DFT results

Al2PAs in R3m by PBEsol => theoretical Eg 1.2 eV
Na4MgTe2Cl2 in I4/mmm by PBE => theoretical Eg 0.7 eV
ZrHfO4 in I-4m2, (100) facet, 4.0 Å thick by HSE06@PBE => theoretical Eg 6.3 eV
zinc-blende GaAs in F-43m, (110) surface, 12.2 Å film by HSE06@PBE => theoretical Eg 1.4 eV; vs experiment: bulk GaAs (F-43m): band gap 1.5 eV (0 K)
fcc Ti, (110) facet, 10.0 Å thick by PBE => theoretical Eg 0.0 eV; vs experiment: bulk Ti (P63/mmc): band gap 0 eV (a metal, no gap)
Hf2Pd in I4/mmm, (100) facet, 4.9 Å thick by BLYP => theoretical Eg 0.0 eV
KYF4 in R-3m, (11-20) facet, 5.9 Å thick by rev-vdW-DF2 => theoretical Eg 6.1 eV
Ga6AsP2Sb3 in P31m, (10-10) facet, 12.5 Å thick by LDA => theoretical Eg 0.5 eV
SnGeSb4Te8 in C2/m, two-dimensional (2D) nanosheet, 2-layer stack by HSE06@PBE => theoretical Eg 0.6 eV
HfSSe in P3m1, sheet, 4 layers by HSE06@PBE => theoretical Eg 1.4 eV
AlN in F-43m, (110) facet, 4.7 Å thick by PBE0@PBE => theoretical Eg 3.5 eV; vs experiment: bulk AlN (zincblende, F-43m): band gap 5.34 eV
MoSTe in P-3m1, sheet, 3 layers by optB88-vdW (remark: doubtful: the gap is so narrow that the bands may be crossed or inverted) => theoretical Eg 0.1 eV
MgScGaO4 in R3m, (11-20) facet, 4.9 Å thick by r2SCAN => theoretical Eg 3.6 eV
diamond-cubic Ge in Fd-3m, (111) surface, 16.4 Å film, hydrogen-capped by r2SCAN => theoretical Eg 0.6 eV
AgGaBr4 in Cmcm by PBE0 => theoretical Eg 4.6 eV
TiVO4 in Pmn21 by HSEsol => theoretical Eg 2.4 eV